DFT results

With PBEsol, we obtain for CdTiO3 (R3c) a mean atomic volume of 11.2 A^3/atom. Experimentally, CdTiO3 (Pna21) has a volume of 11.03 Å³/atom (diffraction).
Calculations on trigonal In$_4$N$_2$PAs (P3m1) with PET-OMat-S (machine-learned potential) (remark: without LO-TO splitting) yield a highest-frequency Γ mode without LO–TO splitting of 483 cm-1.
With HSE12s, we obtain for 4H-germanium (+2.4% biaxial strain in the (11-20) plane) a calculated energy band gap of 0.23 eV.
Calculations on monoclinic Cr$_6$AlGa$_2$C$_3$ (C2/m) with MACE-MPA-0 (machine-learned potential) yield a VRH shear modulus G of 92.69 GPa, a modulus of elasticity (Hill average) of 240.0 GPa, a frequency of the highest optical mode at Γ in the computed cell of 587.4 cm-1, an enthalpy of mixing ΔH$_{mix}$ from the R$\bar{3}$m end members Cr$_2$AlC and Cr$_2$GaC of -1.857 meV atom⁻¹, a ν$_H$ of 0.294 and a longitudinal acoustic velocity (polycrystalline average) of 7.033 km/s.
With PBEsol, we obtain for BeAg2GeTe3Se (P1) a wavenumber of the lowest-lying optical phonon at the Brillouin zone centre (negative if imaginary) of 28.63 cm-1.
Calculations on rhombohedral copper scandium oxide with PBEsol+SOC yield a magnetization M of 0.28 μB per atom.
With PBEsol, we obtain for monoclinic HgZn$_3$SeTe$_2$S (Pm) a mean atomic volume of 25.5 A^3/atom.
With PBEsol+DMFT, we obtain for Mg2Hf2Pd (I4/mmm) a max. long-lived d moment (PM state) of 0.032 μB, an instantaneous d-shell moment (maximum over sites) of 0.820 μB and a quasiparticle mass enhancement factor m*/m$_b$ of 1.005.